First-principles data

Fe2AlB2 MAB phase, magnetic ordering: UUD; DFT-PBEsol; mean density of states in a window of roughly ±0.4 eV centred on EF 0.627 states/eV per atom; spin polarization P close to the Fermi level -4.18 %; maximum site-projected spin moment 1.056 μB [experiment: Fe2AlB2 (Cmmm): ordered moment = 1.19 μB (powder, for Fe, 2 K, saturation magnetization per Fe atom)]